Computed values

Crystal  Space group  System  lab value  Theory  Remark  Result
Cr<sub>2</sub>CN  P-3m1  -  -  PBE  -  length of lattice vector a 3.337 angstrom; lattice parameter c 8.084 angstrom; volumetric mass density 5.539 g/cc; average nearest-neighbor distance 1.928 angstrom; shortest interatomic distance 1.927 angstrom
α-iron  -  (001)-oriented surface, 14.2 Å thick  Fe (Im-3m): mean surface energy 1.95 J/m²  PET-OMat-S (machine-learned potential)  -  specific surface energy 2.67 J/m2
YSc3B8  P6/mmm  C substituting for B (site 1 of 2), 1 in 16  -  r²SCAN  -  length of lattice vector a 6.321 angstrom; lattice parameter c 3.633 angstrom; avg. dopant–NN distance (3 neighbors) 1.744 angstrom; per-atom volume change ΔV/V<sub>0</sub> -1.499 %
CoNi2Si6  Fmmm  -  -  r²SCAN  -  average volume per atom 12.7 Å3/atom
TiTe2  R3m  -  TiTe2 (P-3m1): band gap 0 eV (metallic, no gap)  rev-vdW-DF2  -  theoretical band gap E<sub>g</sub> 0.00 eV
Sn<sub>3</sub>S<sub>4</sub>Se<sub>2</sub>  Cm  -  -  LDA  doubtful  average electron effective mass 0.32 mₑ
Zn<sub>3</sub>SeTe<sub>2</sub>  P3m1  -  -  PET-MAD-S 1.6 (machine-learned potential)  -  average volume per atom 26.6 Å3/atom
TiSnS4  -  (110) film, about 8 Å thick (on the ordered crystal's own axes)  -  HSE06  -  theoretical lowest direct bandgap 1.403 eV
ordered Mg<sub>0.5</sub>Cd<sub>0.5</sub>B<sub>2</sub>H<sub>8</sub>  Cmm2  -  -  WC  doubtful: it includes the strain energy of another functional's geometry  mixing energy relative to MgB<sub>2</sub>H<sub>8</sub> and CdB<sub>2</sub>H<sub>8</sub> in the P42nm structure 0.652 meV/atom
HfTiO4  I-4m2  -  -  PBEsol  -  largest normal-mode wavenumber at the simulation cell's Brillouin-zone center 855.9 1/cm
InAlO<sub>3</sub>  R3c  (11-20)-oriented surface, 10.3 Å thick  -  PBE  -  valence band maximum below the vacuum level 6.58 eV
PbSbO<sub>2</sub>Cl  Cmcm  (100)-oriented surface, 5.7 Å thick  -  PBE  -  valence band maximum below the vacuum level 6.23 eV
B1 cerium monosulfide  -  (110)-oriented surface, 4.0 Å thick  -  r²SCAN  doubtful  DOS within ~0.2 eV of E<sub>F</sub> 4.010 states/eV per atom
ZrNiSi<sub>2</sub>  Pmn2<sub>1</sub>  (100)-oriented surface, 5.8 Å thick  -  PBEsol  -  DOS within ~0.2 eV of E<sub>F</sub> 0.650 states/eV per atom
3R-gallium selenide  -  two-dimensional structure, 2 ML  -  PBE+D3(BJ)  -  average nearest-neighbor distance 2.468 angstrom; vertical distance between the top and bottom atoms 12.79 angstrom; mean interlayer distance 7.963 angstrom
CaFI  P6<sub>3</sub>/mmc  (11-20)-oriented surface, 11.0 Å thick  -  PBE  -  theoretical lowest direct bandgap 3.702 eV
Sb2Te3  -  sheet  -  LDA  -  length of lattice vector a 4.194 angstrom; length of lattice vector b 10.36 angstrom; average nearest-neighbor distance 2.895 angstrom; vertical distance between the top and bottom atoms 6.440 angstrom; average distance d<sub>avg</sub> from Te to the 3 nearest atoms 2.977 angstrom
ordered Na<sub>0.5</sub>Li<sub>0.5</sub>Sn<sub>2</sub>As<sub>2</sub>  P-1  In substituting for Sn (site 1 of 2), 1 out of 12  -  r²SCAN  -  substitution energy 0.01 eV
hexagonal-diamond germanium  -  (0001)-oriented surface, H-terminated 6.7 Å slab  -  PBE  -  film thickness t between the outermost non-hydrogen atom centers 4.079 angstrom; shortest distance between non-H atoms 2.477 angstrom
ordered W<sub>0.5</sub>Mo<sub>0.5</sub>SSe  Cm  two-dimensional structure, 2 ML  -  LDA  -  electron affinity 4.30 eV
VNbC<sub>2</sub>  P4/mmm  -  -  PBE  -  theoretical band gap E<sub>g</sub> 0.00 eV
ordered FeTe<sub>1.75</sub>S<sub>0.25</sub>  R3  -  -  PBEsol  -  theoretical band gap E<sub>g</sub> 0.00 eV
YSc  P-6m2  neutral Y-on-Sc antisite defect, 36-atom supercell at -2.4% equibiaxial strain parallel to (0001), Y-rich growth conditions  -  MACE-MPA-0 (machine-learned potential)  -  ΔE<sub>f</sub> 0.14 eV
In<sub>2</sub>AlAs<sub>3</sub>  I-4m2  Hg substituting for Al, 1 out of 5  -  PBE  -  substitution energy 1.57 eV